DFT results

Task: estimate the r2SCAN+D3(BJ) result for Al3SbAs2 (I-4m2) (remark: doubtful).
Answer: electron band mass 0.35 m_e

Q: What does DFT-PBEsol give for AlN2Y (P3m1) (+3% biaxial strain in (0001), no Poisson relaxation)?
A: The electron band mass is 0.22 m_e.

Q: What does PBE+D3(BJ) give for KI (Fm-3m)?
A: The electron band mass is 0.33 m_e.
Measurements on KI (Fm-3m) find an electron mass of 0.536 m_e (polaron mass, low temperature, cyclotron resonance).

Q: What does GLLB-SC give for Bi2CaMg2 (P-3m1)?
A: The electron band mass is 0.07 m_e.

Q: What does DFT-PBE give for AlBP2 (P3m1)?
A: The electron band mass is 0.28 m_e.

Q: What does DFT-r2SCAN give for wurtzite AlN (P63mc) (-2.25% biaxial strain in the (0001) plane)?
A: The electron band mass is 0.30 m_e.

Task: estimate the DFT-PBEsol result for rock-salt CsF (Fm-3m).
Answer: electron band mass 0.40 m_e

Q: What does DFT-PBEsol give for AsCa6I3P2 (C2/m) (remark: doubtful)?
A: The electron band mass is 0.43 m_e.

Task: estimate the DFT-PBE result for ordered Ga0.25Al0.75N (I-42m) (ε_biax = -3% in the (100) plane) (remark: doubtful).
Answer: electron band mass 0.39 m_e

Q: What does optB88-vdW give for SrCaZnN2 (Cmcm) (remark: doubtful)?
A: The electron band mass is 0.37 m_e.

Q: What does PBE+D3(BJ) give for AlAs2B (P-4m2)?
A: The electron band mass is 0.22 m_e.

Q: What does DFT-PBEsol give for wurtzite SZn (-3% biaxial strain in (11-20), no Poisson relaxation)?
A: The electron band mass is 0.19 m_e.
In experiments on unstrained SZn (P63mc), the electron mass is 0.28 m_e (experimental value quoted from Madelung's 1992 compilation).

Task: estimate the DFT (LDA) result for CaMg2Sb2 (P-3m1) (at a pressure of 3 GPa).
Answer: electron band mass 0.29 m_e

Task: estimate the WC result for rocksalt CaS (+1% [001] uniaxial strain) (remark: doubtful).
Answer: electron band mass 0.40 m_e

Task: estimate the DFT-PBEsol result for rock-salt SrTe (Fm-3m) (-0.8% biaxial strain in the (001) plane) (remark: doubtful).
Answer: electron band mass 0.33 m_e

Task: estimate the revPBE result for C2HfSi (P3m1).
Answer: electron band mass 0.38 m_e

Q: What does DFT-PBEsol give for BiKS2 (R-3m) (at the lattice parameters of TlBiS2)?
A: The electron band mass is 0.24 m_e.

Task: estimate the DFT (LDA) result for rocksalt CaO (+0.8% [111] uniaxial strain).
Answer: electron band mass 0.55 m_e
Measurements on unstrained CaO (phase not stated) find an electron mass of 0.5 m_e (700 K, Hall mobility).

Task: estimate the SCAN result for fluorite-type F2Sr (at a pressure of 20 GPa).
Answer: electron band mass 0.52 m_e

Q: What does PBEsol+D3 give for B1 OSr (ε_biax = +1% in the (111) plane)?
A: The electron band mass is 0.49 m_e.
Experimentally, unstrained OSr (Fm-3m) has an electron mass of 0.77 m_e (polaron, Hall mobility).

Task: estimate the DFT (LDA) result for 3C-SiC (F-43m) (+1.5% biaxial strain in the (110) plane).
Answer: electron band mass 0.28 m_e
In experiments on unstrained SiC (zincblende, F-43m), the electron mass is 0.31 m_e.

Q: What does DFT-r2SCAN give for otavite (CCdO3)?
A: The electron band mass is 0.57 m_e.

Q: What does DFT-r2SCAN give for zincblende GaP (F-43m) (ε_biax = -0.5% in the (001) plane)?
A: The electron band mass is 0.31 m_e.
Measurements on GaP (F-43m) find an electron mass of 0.25 m_e (n-type, cyclotron mass, B along [100], pulsed-field cyclotron resonance).

Q: What does PBE+D2 give for cubic AsB (F-43m) (ε_biax = +2.4% in the (111) plane)?
A: The electron band mass is 0.32 m_e.

Q: What does DFT-PBEsol give for GaYN2 (P-4m2)?
A: The electron band mass is 0.22 m_e.

Q: What does PBE+D3(BJ) give for InNaO2 (R-3m) (-0.75% [0001] uniaxial strain)?
A: The electron band mass is 0.28 m_e.

Task: estimate the DFT-PBE result for cubic F3Sc (remark: doubtful).
Answer: electron band mass 1.67 m_e

Q: What does DFT-PBEsol give for AlGa2N3 (P3m1)?
A: The electron band mass is 0.20 m_e.

Task: estimate the DFT-r2SCAN result for ordered Sc0.5Al0.5N (R3m).
Answer: electron band mass 1.81 m_e

Task: estimate the WC result for C (Fd-3m) (ε_biax = +1.6% in the (001) plane).
Answer: electron band mass 0.39 m_e
When unstrained C (diamond, Fd-3m) is measured, the electron mass is 0.386 m_e (single crystal, conductivity, time-resolved cyclotron resonance).

Task: estimate the DFT-r2SCAN result for Bi2O2Se (I4/mmm) (+2.25% biaxial strain in (001), no Poisson relaxation).
Answer: electron band mass 0.17 m_e
Experimentally, unstrained Bi2O2Se (I4/mmm) has an electron mass of 0.37 m_e (along c).

Task: estimate the DFT-PBE result for zinc-blende InP (F-43m) (+1.5% uniaxial strain along [001]).
Answer: electron band mass 0.03 m_e
Experiment gives unstrained InP (F-43m) an electron mass of 0.077 m_e (conductivity).